{"compound": "tetragonal Zr4PdLi", "space_group": "P4/mmm, tetragonal", "method": "PET-OMat-S (machine-learned potential)", "lowest optical phonon at the zone centre (negative if imaginary) [cm⁻¹]": 68.01}
{"compound": "tetragonal Ti3Nb2Cu", "space_group": "P4/mmm, tetragonal", "method": "DFT (PBEsol)", "lowest optical phonon at the zone centre (negative if imaginary) [cm⁻¹]": 82.43}
{"compound": "cubic Mg2GeO4 (magnesium orthogermanate)", "space_group": "Fd-3m, cubic", "system": "ε_[001] = +1.5%, uniaxial", "method": "DFT (PBEsol)", "remark": "without LO-TO splitting", "highest zone-center phonon frequency [cm-1]": 738, "measured": "unstrained Mg2GeO4 (Fd-3m): highest zone-centre phonon 777 cm⁻¹ (powder, Raman)"}
{"compound": "orthorhombic TiSiO4 (titanium orthosilicate)", "space_group": "Pmc2_1, orthorhombic", "method": "DFT (r2SCAN)", "density [g/cm³]": 2.912, "mean distance to the nearest neighbour [Å]": 1.734, "lattice constant a [Å]": 3.632, "lattice constant b [Å]": 8.164, "lattice constant c [Å]": 5.383, "mean distance from the Si site to its 5 nearest neighbours [Å]": 1.731}
{"compound": "cubic VRuIrGa", "space_group": "F-43m, cubic", "system": "under 3 GPa", "method": "DFT-LDA", "density of states within about 0.2 eV of the Fermi level [states/eV per atom]": 1.116, "mean Fermi velocity [10⁵ m/s]": 1.734, "spin polarisation near the Fermi level [%]": 57.01, "largest spin moment on one atom [μB]": 0.673}
{"compound": "monoclinic AgSbO2", "space_group": "C2/c, monoclinic", "method": "PBEsol+D3(BJ)", "hole mass (harmonic mean over directions) [m_e]": 1.273}
{"compound": "Cs2BaCl4", "space_group": "I4/mmm", "method": "DFT (PBEsol)", "mean electron effective mass [m_e]": 0.45}
{"compound": "tetragonal PtAg3Zn4", "space_group": "P4/mmm, tetragonal", "method": "DFT (PBEsol)", "remark": "without LO-TO splitting", "highest zone-center phonon frequency [cm-1]": 198}
{"compound": "tetragonal TiPt4Al3", "space_group": "P4/mmm, tetragonal", "system": "with the lattice vectors of TiRh4Al3", "method": "hybrid DFT (HSE06)", "calculated band gap [eV]": 0.00}
{"compound": "MgZn2O3", "space_group": "P63mc", "method": "hybrid DFT (HSE06)", "calculated smallest direct gap [eV]": 3.139, "measured": "MgZn2O3 (alloy, P63mc): band gap 3.99 eV (film, optical transmission)"}
{"compound": "LaCu2Ga2", "space_group": "I4/mmm", "method": "DFT (r2SCAN)", "density of states within about 0.2 eV of the Fermi level [states/eV per atom]": 0.548}
{"compound": "triclinic Li2CaMgBr4Cl2", "space_group": "P1, triclinic", "method": "PET-MAD-S 1.6+D3(BJ) (machine-learned potential)", "shear modulus (Hill average) [GPa]": 15.33, "Young's modulus (Hill average) [GPa]": 39.10, "highest zone-centre vibration of the computed cell [cm⁻¹]": 306.7, "energy of mixing from Li2CaMgCl6 and Li2CaMgBr6 in the R3 structure [meV/atom]": 3.740, "Poisson's ratio (Hill average)": 0.275, "longitudinal speed of sound in a polycrystal [km/s]": 3.910}